Simulation summary

| crystal | symmetry | case | lab value | method | remark | result |
|---|---|---|---|---|---|---|
| B2 AlRh | Pm-3m, #221 | - | - | r2SCAN-L | - | calculated band gap 0.00 eV |
| Cu<sub>2</sub>AuIr | R3m, #160 | fixed NiAuCu<sub>2</sub> cell | - | r2SCAN | without LO-TO splitting | highest zone-center phonon 300 cm⁻¹ |
| LaRuAs2 | R-3m | - | - | HSE06 | - | density of states within about 0.2 eV of the Fermi level 0.401 states/eV per atom; mean Fermi velocity 5.504 10⁵ m/s |
| CuRu<sub>4</sub>Ta<sub>3</sub> | Pmmm, #47 | uniaxial strain ε = +1.5% along [001] | - | PBEsol | - | density of states within about 0.2 eV of the Fermi level 0.358 states/eV per atom; energy relative to the unstrained cell 2.273 meV/atom; uniaxial stress, positive in tension 3.398 GPa |
| ScGeSbTe4 | R3m | +3% biaxial strain in the (0001) plane | - | rVV10 | - | lowest optical phonon at the zone centre (negative if imaginary) 32.96 cm⁻¹ |
| Ga<sub>2</sub>SrSi<sub>2</sub> | P-3m1, #164 | - | - | MS-B86bl | - | volume 22.9 Å³ per atom |
| TaLuO<sub>4</sub> | P2/c, #13 | - | volume 11.92 Å³/atom (diffraction) | BEEF-vdW | - | volume 12.9 Å³ per atom |
| SnAu<sub>3</sub>Ag<sub>2</sub> | P1, #1 | - | - | MACE-MPA-0 (machine-learned potential) | - | formation energy -0.06 eV per atom |
| In<sub>6</sub>Cu<sub>3</sub>Hf<sub>2</sub>La | C2/m, #12 | - | - | AM05 | doubtful: it includes the strain energy of another functional's geometry | formation energy -0.13 eV per atom |
| YHBrI | R3m | - | - | HSE06+D3(BJ) | - | elastic constant C13 8.50 GPa; elastic constant C33 42.39 GPa; elastic constant C44 9.51 GPa; Poisson's ratio (Hill average) 0.236 |
| Al<sub>3</sub>Ga<sub>2</sub>N<sub>5</sub> | I4/mmm, #139 | under an applied pressure of 6 GPa | - | r2SCAN | without LO-TO splitting | highest zone-center phonon 820 cm⁻¹ |
| Ca<sub>3</sub>SrSiGeO<sub>8</sub> | C2, #5 | - | - | r2SCAN | - | volume 14.0 Å³ per atom |
| Sn<sub>7</sub>C | P-43m, #215 | +4.5% shear, axes [001] and [110] | - | LDA | - | lowest optical phonon at the zone centre (negative if imaginary) 45.23 cm⁻¹ |
| Ag<sub>5</sub>ZrO<sub>3</sub> | P31m, #157 | - | - | PBEsol | - | bulk modulus 95 GPa |
| GaFrS<sub>2</sub> | C2/c, #15 | - | - | PBEsol | - | electron effective mass 0.26 electron masses |
| yuanjiangite (SnAu) | - | uniaxial strain ε = +0.5% along [0001] | unstrained SnAu (P63/mmc): volume 22.35 Å³/atom (diffraction) | rev-vdW-DF2 | - | volume 24.1 Å³ per atom |
| Zn<sub>3</sub>Cd<sub>2</sub>O<sub>5</sub> | Cm, #8 | uniaxial strain ∥ [100]: +2.4%, transverse dimensions constant | Cd0.4Zn0.6O (alloy, wurtzite, P63mc): optical gap 2.95 eV (direct, electrodeposited polycrystalline film, optical transmission) | r2SCAN | - | calculated smallest direct gap 0.476 eV |
| BeSrBaAs<sub>2</sub> | Cm, #8 | - | - | r2SCAN | - | density of states within about 0.4 eV of the Fermi level 0.086 states/eV per atom; highest zone-centre vibration of the computed cell 526.4 cm⁻¹; energy of mixing from Sr2BeAs2 and Ba2BeAs2 in the Cmc21 structure 10.59 meV/atom |
| CsRbCaThSe₄ | P2/m, monoclinic | - | - | PET-MAD-S 1.6+D3(BJ) (machine-learned potential) | - | volume 32.9 Å³ per atom |
| BiTeF | P3m1 | +0.8% uniaxial strain along [11-20] | - | HSE06+D3 | - | calculated smallest direct gap 1.777 eV; energy relative to the unstrained cell 0.108 meV/atom; uniaxial stress, positive in tension 0.300 GPa |
| Au<sub>2</sub>AgTeSe<sub>3</sub>I | Cm, #8 | - | - | r2SCAN | - | shortest distance from Au to its first shell of neighbours 2.461 Å; longest distance from Au to its first shell of neighbours 3.360 Å |
| PdPtGe<sub>4</sub> | P4/mmm, #123 | - | - | AM05 | - | density of states within about 0.2 eV of the Fermi level 0.389 states/eV per atom |
| LaAuO<sub>2</sub> | R-3m, #166 | fixed AgLaO<sub>2</sub> cell | - | r2SCAN | - | lowest optical phonon at the zone centre (negative if imaginary) 83.68 cm⁻¹; mean electronic relative permittivity 4.758; long-wavelength refractive index (mean over directions) 2.181; birefringence (extraordinary less ordinary index) -0.001 |
| SrBaNBr | R3m, #160 | - | - | vdW-DF | - | lowest optical phonon at the zone centre (negative if imaginary) 71.92 cm⁻¹ |
| AlPt<sub>2</sub>Ti | Fm-3m, #225 | - | - | r2SCAN | - | density of states within about 0.2 eV of the Fermi level 0.742 states/eV per atom; mean Fermi velocity 4.328 10⁵ m/s |
| Sn3SeS5 | R3 | - | - | SCAN+rVV10 | - | electron effective mass 0.41 electron masses |
| Li2Ca2PAs | P-6m2 | - | - | MACE-MPA-0 (machine-learned potential) | - | bulk modulus 47 GPa |
| Al<sub>3</sub>V<sub>2</sub> | C2/m, #12 | uniaxial strain ∥ [001]: +2%, transverse dimensions constant | - | HSE06 | - | lowest optical phonon at the zone centre (negative if imaginary) 185.8 cm⁻¹ |
| NbTiP<sub>2</sub> | P-3m1, #164 | fixed TiWP<sub>2</sub> cell | - | SOGGA | - | density of states within about 0.2 eV of the Fermi level 0.620 states/eV per atom; mean Fermi velocity 3.625 10⁵ m/s |
| Al<sub>2</sub>CuTi<sub>3</sub> | Pm, #6 | - | - | PBEsol | - | lattice constant a 4.683 Å; lattice constant b 2.907 Å; lattice constant c 6.798 Å; density 4.723 g/cm³; mean distance to the nearest neighbour 2.659 Å; β of the conventional cell 97.22 ° |
| SnHgAu<sub>2</sub>SSe<sub>3</sub> | Cm, #8 | - | - | PET-OMAD-S (machine-learned potential) | - | lowest optical phonon at the zone centre (negative if imaginary) 28.02 cm⁻¹ |
| SnIn<sub>2</sub>AgAu<sub>2</sub> | P-4m2, #115 | ε<sub>biax</sub> = -2.25% in the (001) plane | - | HSE12s | - | lowest optical phonon at the zone centre (negative if imaginary) 42.12 cm⁻¹ |